{"compound": "GaAlAsSb", "space_group": "R3m", "method": "HSE06@PBE", "calculated min. direct gap [eV]": 0.857}
{"compound": "WMo₂VSe₈", "space_group": "No. 187", "system": "(0001) plane strained biaxially by +1.5%, remaining dimensions unchanged", "method": "r²SCAN+rVV10", "net spin moment [μB/atom]": 0.1}
{"compound": "HfTi₂C₃", "space_group": "No. 12", "method": "SevenNet-l3i5 (machine-learned potential)", "mean atomic volume [Å³/atom]": 11}
{"compound": "SnGeO₄", "space_group": "No. 65", "system": "under uniaxial strain of +0.5% in the [100] direction", "method": "HSE06@PBE", "calculated min. direct gap [eV]": 2.310}
{"compound": "PtGeSb2TeSe4", "space_group": "Cm", "method": "revTPSS", "mean density of states in a window of roughly ±0.2 eV centred on E_F [states/eV per atom]": 0.443}
{"compound": "C15 LaRh₂", "space_group": "No. 227", "measured": "volume 18.63 Å³/atom (diffraction)", "method": "PBEsol", "mean atomic volume [Å³/atom]": 18}
{"compound": "GaNbCGe", "space_group": "No. 156", "method": "MACE-MPA-0 (machine-learned potential)", "remark": "without LO-TO splitting", "ω_max(Γ) [cm-1]": 439}
{"compound": "Li₃CaGaTe₄", "space_group": "No. 215", "method": "PET-OMAD-S (machine-learned potential)", "mean atomic volume [Å³/atom]": 29}
{"compound": "Ge₃Si₂", "space_group": "No. 160", "system": "(100)-plane biaxial strain: -1.5%", "method": "PBEsol", "E_strained − E_unstrained [meV/atom]": 5.838, "average in-plane stress (σ_xx + σ_yy)/2 (tensile > 0) [GPa]": -2.907}
{"compound": "Fe5CoNi4", "space_group": "C2/m", "method": "PBE", "a-axis lattice constant [Å]": 7.915, "cell length b [Å]": 3.580, "lattice parameter c [Å]": 7.976, "mass density [g/cm3]": 8.419, "mean distance to the closest neighbouring atom [Å]": 2.500, "β (conventional cell) [degrees]": 90.63}
{"compound": "SnPbCd2Zn4Te8", "space_group": "Pm", "system": "-1.2% biaxial strain in the (010) plane", "method": "PBE", "mean atomic volume [Å³/atom]": 33}
{"compound": "NiPtGeSi", "space_group": "Pmn21", "method": "PBE", "mean density of states in a window of roughly ±0.2 eV centred on E_F [states/eV per atom]": 0.300}